Calculated properties

Crystal & Symmetry & System & Method & Remark & Result & lab value \\
\hline
ZrTiVN3 & P3m1 & - & MACE-MPA-0 (machine-learned potential) & - & formation energy per atom -1.47 eV atom⁻¹ & - \\
nickeline (NiAs) & P6₃/mmc, #194 & - & PBE & doubtful: it includes the strain energy of another functional's geometry & formation energy per atom -0.23 eV atom⁻¹ & formation enthalpy = -72 kJ/mol (hexagonal, 298 K) \\
Na₂CeYSe₄(010) surface & C2/m, #12 & 4.2 Å film & PBEsol & - & surface energy σ 0.62 J/m² & - \\
Ga5As3Sb2 & Cm & neutral Ga vacancy (site 5 of 5), 30-atom cell, from the pure elements & r2SCAN & doubtful & E_f 2.01 eV & - \\
ordered Hf₀.₅Zr₁.₅Au₃In₃ & I4̄2m, #121 & Sn(In) (next to 4 Au, 2 Hf, 4 In and 2 Zr), 8.33% Sn & PBE & - & a-axis lattice constant 6.072 Å; c-axis lattice parameter 17.79 Å; average distance from the dopant site to its 12 nearest neighbors 3.108 Å; ΔV_atom/V_atom 0.129 % & - \\
2H-WSSe & - & 2D sheet, 3 layers & HSE06@PBE & - & computed bandgap energy 0.92 eV & WSSe (P3m1): optical gap = 1.89 eV (film, 1 layer, 4 K, reflectance contrast and photoluminescence) \\
FeSi-type CoSi & - & Fe(Co), 12.5% Fe & PBEsol & - & M_tot per cell 0.901 μ_B; largest atomic spin magnetic moment 0.363 μ_B & - \\
Pd₆GeSi₂ & P31m, #157 & Al(Si), 1 in 6 & MACE-MPA-0 (machine-learned potential) & - & substitution energy E_sub -0.42 eV & - \\
Ga₂AlP₃(100) surface & I4̄m2, #119 & 3.9 Å film & PBEsol & - & E_vac − E_CBM 3.80 eV & - \\
WTiSe2Te2 & P-6m2 & neutral W-on-Ti antisite, 24-atom cell & rev-vdW-DF2 & - & average outward displacement of the defect's nearest neighbors -0.016 Å; max. displacement of host atoms 0.083 Å & - \\
MoSi(001) surface & P2₁3, #198 & 7.3 Å film & optB86b-vdW & - & density of states N(E) averaged over approximately E_F ± 0.2 eV 0.753 states/eV per atom & - \\
ScCuS₂ & P3m1, #156 & - & r2SCAN & - & computed lowest direct band-gap energy E_dir 1.747 eV & smallest direct gap = 2.3 eV (optical absorption) \\
ScAgSn & P31m, #157 & In(Sn) (next to 6 Ag and 3 Sc), 1 in 9 & r2SCAN & - & a-axis lattice constant 7.152 Å; c-axis lattice parameter 4.324 Å; average distance from the dopant site to its 9 nearest neighbors 2.877 Å; ΔV_atom/V_atom -0.116 % & - \\
ordered SnS₀.₇₅Se₁.₂₅ & Pm, #6 & - & PBE+D3(BJ) & - & formation energy per atom -0.44 eV atom⁻¹ & - \\
rhombohedral BiI3 & R-3 & sheet, 3 layers & PBE0@PBE & - & computed bandgap energy 3.76 eV & BiI3 (6-layer polytype, R-3): band gap = 2.8 eV (film, 1 layer, scanning tunnelling spectroscopy) \\
paraelectric LiNbO₃ & R3̄c, #167 & - & PBE & - & hole eff. mass (directional harmonic avg.) 1.831 m_e & - \\
Ta2O5 & Pmmn & (010) surface, 13.0 Å film & PBEsol & - & surface energy σ 0.77 J/m² & - \\
MoCr₂Ge₆(001) surface & C222, #21 & 13.4 Å film & PBE & doubtful & workfunction 4.36 eV & - \\
RbAsF6 & R-3 & (11-20) surface, 11.4 Å film & r2SCAN & - & computed bandgap energy 6.44 eV & - \\
ordered Sn₀.₅Ge₀.₅S₀.₅Se₀.₅ & Pmc2₁, #26 & 2D sheet, 1 layer & PBE & doubtful & IP 4.89 eV & - \\
Nb3VS4Se4 & - & sheet & HSE03 & - & computed bandgap energy 0.00 eV & - \\
TiWCr₂C₂ & P4mm, #99 & - & PBEsol & - & a-axis lattice constant 3.021 Å; c-axis lattice parameter 7.005 Å; density ρ 9.344 g/cc; average nearest-neighbor distance 1.980 Å; shortest nearest-neighbor distance 1.908 Å & - \\
ordered YIn₀.₅Ga₀.₅AlN₃ & P1, #1 & Ti(Y) (site 1 of 2), 16.7% Ti & PBE & - & a-axis lattice constant 5.326 Å; lattice parameter b 5.941 Å; c-axis lattice parameter 5.940 Å; average distance from the dopant site to its 4 nearest neighbors 1.994 Å; ΔV_atom/V_atom -1.654 % & - \\
LaSc2S4I & P4/mmm & neutral S vacancy, 32-atom cell & PBE & - & computed widest DOS gap near the Fermi level E_F 1.142 eV; computed ε(lowest unoccupied) − ε(highest occupied) 0.000 eV & - \\